DFT-r2SCAN gives Cs₃Ag₃As₂ (No. 166) an ε(0) of 11.
DFT-PBEsol predicts that FrInTe2 (P63/mmc) (remark: doubtful) has an ε(0) of 19.
DFT-r2SCAN gives Mo3WO12 (P1) an ε(0) of 24.
DFT-PBEsol predicts that Hf₂GeTiO₈ (No. 35) (remark: doubtful: two programs disagree under PBEsol) has an ε(0) of 49.
DFT-r2SCAN predicts that Ca₃MgO₄ (No. 65) ([001] axis strained by +1.6%, remaining dimensions unchanged) has an ε(0) of 21. In the lab, Ca3MgO4 (alloy, Fm-3m) shows a static permittivity of 10 (film, 15 nm, capacitance-voltage).
DFT-r2SCAN predicts that InAl₄Sb₅ (No. 8) has an ε(0) of 12.
DFT-r2SCAN predicts that CaWO4 (I41/a) (+1.5% biaxial strain in the (001) plane) has an ε(0) of 11. Experiment gives unstrained CaWO4 (I41/a) a static permittivity of 10 (ceramic, microwave frequency).
DFT-PBEsol predicts that CsAgBr₂ (No. 166) has an ε(0) of 9.
DFT-PBEsol predicts that MgGa₂SeS₂Te (No. 1) has an ε(0) of 10.
DFT-PBEsol gives Ca2CdZnTe4 (I-4) an ε(0) of 9.
DFT-PBEsol gives Ba₂SrCaO₄ (No. 10) an ε(0) of 52.
DFT-r2SCAN gives InGaP₂ (No. 65) an ε(0) of 11.
r²SCAN+D3(BJ)-ATM predicts that SrCaO₂ (No. 141) (ε_[110] = -3%, uniaxial) has an ε(0) of 18.
DFT-PBEsol predicts that SrAlGaSe4 (Ama2) (on the lattice of BaAlGaSe4) has an ε(0) of 11.
DFT-PBEsol predicts that LiThNSe (No. 166) has an ε(0) of 16.
DFT-PBEsol predicts that Ca3CdO4 (Pmmm) (-1.5% biaxial strain in the (001) plane) has an ε(0) of 16.